## tolbachite (copper dichloride)
BLYP results
remark: it relaxed far from the starting structure
spin moment of Cu: 0.47 μB
measured: ordered moment 0.5 μB (for Cu, at 2 K, by neutron diffraction, on a powder)

## CaCuP₂O₇ (P2₁/c)
PBE0 results
spin moment of Cu: 0.79 μB

## CuHg(SeO₃)₂ (P2₁/c)
LDA results
spin moment of Cu: 0.57 μB

## CuV₂S₄ (Fd3̄m)
LAK results
spin moment of Cu: 0.16 μB
spin moment of V: 1.53 μB

## perovskite KCuF3 (I4/mcm)
BLYP results
spin moment of Cu: 0.60 μB
measured: ordered moment 0.49 μB (for Cu, neutron diffraction)

## dicalcium cuprate (Immm)
r2SCAN0 results
spin moment of Cu: 0.70 μB
measured: ordered moment 0.09 μB (quasi one-dimensional corner-sharing Cu-O chain structure, single crystal, for Cu, zero-field muon spin relaxation)

## yttrium barium cuprate (Pmmm)
revTPSS results
spin moment of Cu: 0.00 μB

## monoclinic copper monoxide
HSEsol results
spin moment of Cu: 0.69 μB
measured: ordered moment 0.68 μB (monoclinic tenorite, AF1 collinear AFM phase, for Cu, neutron diffraction)

## copper metaborate CuB₂O₄
PBE0 results
spin moment of Cu: 0.77 μB

## lithium copper vanadate (Imma)
HSE06+D3 results
spin moment of Cu: 0.76 μB
measured: ordered moment 0.31 μB (orthorhombically distorted inverse spinel, single crystal, for Cu, elastic neutron diffraction)

## haydeeite (Cu₃Mg(OH)₆Cl₂)
PBEsol results
spin moment of Cu: 0.60 μB

## chalcanthite (CuSO₄·5H₂O)
LDA results
spin moment of Cu: 0.67 μB